{"formula": "Tl₂Hg₆Te₇", "sg": "P4₂nm, #102", "xc": "r²SCAN", "volume [Å³ per atom]": 36.6}
{"formula": "Fe₂O₃(OH)", "sg": "P1, #1", "xc": "r²SCAN+U", "volume [Å³ per atom]": 11.1}
{"formula": "Ba₃Nb₄O₁₂", "sg": "P4/mmm, #123", "xc": "r²SCAN", "volume [Å³ per atom]": 14.0}
{"formula": "PmPd₆Bi", "sg": "Fm-3m, #225", "xc": "r²SCAN", "volume [Å³ per atom]": 17.5}
{"formula": "MgS₂O₇", "sg": "Cmcm, #63", "xc": "r²SCAN", "volume [Å³ per atom]": 13.4}
{"formula": "KNi₄Sb₂", "sg": "R-3m, #166", "xc": "r²SCAN+rVV10", "volume [Å³ per atom]": 18.7}
{"formula": "ThSb₂", "sg": "P4/nmm, #129", "xc": "r²SCAN", "volume [Å³ per atom]": 29.9, "experimental value": "volume = 28.97 Å³/atom (diffraction)"}
{"formula": "NaVO₃", "sg": "R3c, #161", "xc": "r²SCAN", "volume [Å³ per atom]": 10.7, "experimental value": "NaVO3 (Cc): volume = 13.74 Å³/atom (diffraction)"}